Computed values

compound	symmetry	case	expt.	functional	remark	result
GaAl3N4	P-43m	-	Al0.75Ga0.25N (alloy, wurtzite, P63mc): band gap 5.25 eV (film, 300 K, deep-UV photoluminescence)	r2SCAN0	-	theoretical band gap 5.76 eV
PtNi3	Pmmm	+2.4% uniaxial strain along [010], other dimensions held	unstrained Ni0.75Pt0.25 (alloy): saturation moment per atom 0.44 μB	WC	-	net spin moment 0.59 μ_B/atom
Be2ZnH6	C222, No. 21	-	-	GGA-PBEsol	-	E_form 0.03 eV/atom
LuCoMnSi2	I-4m2	-	-	SevenNet-0 (machine-learned potential)	-	Hill-averaged shear modulus G_H 53.34 GPa; Young's modulus E in the Hill approximation 142.6 GPa; elastic stiffness constant C11 198.3 GPa; elastic stiffness constant C12 114.3 GPa; elastic stiffness constant C13 120.9 GPa; elastic stiffness constant C33 202.3 GPa
CdZnSeTe	Pm	+1% biaxial strain in the (001) plane	-	GGA-PBE	-	first-shell Se bond distance (max.) 2.694 Å; strain perpendicular to the (001) plane -0.865 %
MgCdSe2	R3m, No. 160	(10-10)-plane biaxial strain: -1%	-	GGA-PBE	doubtful	mean electronic dielectric constant ε_∞ 5.917; directionally averaged long-wavelength refractive index 2.433
3C-silicon carbide	F-43m, No. 216	(001)-plane biaxial strain: -1%	-	PET-MAD-S 1.6+D3(BJ) (machine-learned potential)	-	elastic strain energy 2.575 meV per atom; direction-averaged in-plane stress σ_ip (positive for tension) -4.094 GPa
B4As3Sb	Cm, No. 8	(001)-plane biaxial strain: -1%	-	GGA-PBEsol	-	elastic strain energy 2.911 meV per atom; direction-averaged in-plane stress σ_ip (positive for tension) -3.163 GPa